Sc4IrCoNi2 (No. 166), (11-20) slab, 11.1 Å film by BLYP (remark: doubtful: it includes the strain energy of another functional's geometry) => E_surf 1.23 J/m^2
ordered inverse spinel Zn2TiO4 by DFT-HSE06 => theoretical largest spacing between adjacent energy levels near the Fermi level 4.116 eV, theoretical gap between the highest occupied and lowest unoccupied levels 4.116 eV [experimental value: Zn2TiO4 (cubic inverse spinel, Fd-3m): optical gap 3.44 eV (direct Tauc plot, phase assigned within multiphase powder, diffuse reflectance Tauc plot)]
La3RuTe (No. 12), (0 1 0) slab, 6.5 Å film by DFT-PBEsol => E_surf 0.95 J/m^2
CrRh2Ni5 (No. 55) by vdW-DF-cx => electronic density of states near the Fermi level (within about 0.4 eV) 1.512 states/eV per atom
PrAsO4 (No. 88) by DFT-PBEsol (remark: doubtful) => shortest interatomic distance d_min 1.710 Å
CdCl2 (No. 166), sheet, 1 layer by HSE06@PBE => VBM depth below vacuum 8.92 eV
Sr2AgCu3As4 (No. 115), V_As^0 defect (site 2 of 3), 30-atom cell by DFT-r2SCAN => mean radial displacement of the defect's first coordination shell (positive outward) 0.089 Å, max. displacement of host atoms 0.145 Å
Ga6Te4SeS (No. 8), sheet, 2 layers by rVV10 (remark: doubtful) => E_vac − E_CBM 4.34 eV
TiAu3Zn2 (No. 123) by DFT-HSE06 => magnetic moment 0.22 μB per atom
ordered HfSe0.5Te1.5 (No. 6), sheet, 1 layer by rVV10 => work function φ 4.86 eV
AlB2-type CrB2 by optB88-vdW => electronic density of states near the Fermi level (within about 0.4 eV) 0.668 states/eV per atom, spin polarization ratio near the Fermi energy 43.74 %, highest spin magnetic moment among all atomic sites 1.402 Bohr magnetons [experimental value: ordered moment 0.5 μB (for Cr, in a cycloidal order, by neutron scattering, on a very thin sample)]
KAlC2O6 (R-3) by PBEsol+D3 => theoretical largest spacing between adjacent energy levels near the Fermi level 4.717 eV, theoretical gap between the highest occupied and lowest unoccupied levels 4.717 eV